DFT-PBEsol gives the (112̄0) Ba₂S₃Y surface (P3̄m1) (12.5 Å film) a density of states within about 0.2 eV of the Fermi level of 0.387 states/eV per atom.
DFT-r2SCAN predicts that fcc Au has a volume of 18 Å³ per atom. Experiment gives it a volume of 16.88 Å³/atom (293 K, diffraction).
r2SCAN+D3(BJ)-ATM predicts that a Tl atom occupying a Cd lattice site in CdIn₂O₄ (I4₁/amd) (1 in 4) has a substitution energy of 1.5 eV.
DFT-r2SCAN predicts that a Pb atom occupying an Al lattice site in Al₃La₂Pt (R3̄m) (1 in 12) has a density of states within about 0.4 eV of the Fermi level of 0.540 states/eV per atom.
HSEsol predicts that SrLaAu3 (Cmcm) has a computed band gap of 0.0 eV.
PET-OMat-S (machine-learned potential) gives Co₃SnTa₂ (P6₃/mmc) a lowest optical phonon at the zone centre (negative if imaginary) of 35.53 cm⁻¹.
vdW-DF2 gives the (010) CoHfSi surface (Pnma) (3.8 Å film) a density of states within about 0.2 eV of the Fermi level of 1.048 states/eV per atom.
DFT-r2SCAN gives CoCu (R3̄m) a formation energy of 0.0 eV per atom.
DFT-PBEsol gives Au₄Ga₃Sb₃ (P3m1) a density of states within about 0.4 eV of the Fermi level of 0.355 states/eV per atom.
DFT-r2SCAN gives a Ta atom occupying a Ca lattice site in AlCa₃O (Pm3̄m) (1 in 24) (remark: doubtful) a substitution energy of 2.4 eV.
mBEEF predicts that Br₆CuRu (C2/m) (remark: doubtful: it includes the strain energy of another functional's geometry) has a formation energy of -0.4 eV per atom.
DFT (LDA) gives a neutral P vacancy (next to 3 Al and 1 In) in AlAsInP (P1) (32-atom cell) (remark: doubtful: the moment doesn't fit the electron count, so bands are partly filled on this k-mesh) a net spin moment of the cell of 0.825 μB and a largest spin moment on one atom of 0.076 μB.
DFT-HSE06 gives the (100) AgMgSn₂Sr surface (I4̄m2) (13.8 Å film) (remark: doubtful: it includes the strain energy of another functional's geometry) a surface energy of 0.8 J/m².
r2SCAN+rVV10 gives the (112̄0) Ni₃Ru₅ surface (P6̄m2) (5.3 Å film) (remark: doubtful: it includes the strain energy of another functional's geometry) a surface energy of 3.4 J/m².
DFT-r2SCAN gives the (101̄0) LaRhSn surface (P6̄2m) (6.4 Å film) a work function of 2.4 eV.
MS1 gives S₃Sc₅SeSi (Cm) (remark: doubtful: it includes the strain energy of another functional's geometry) a formation energy of -1.7 eV per atom.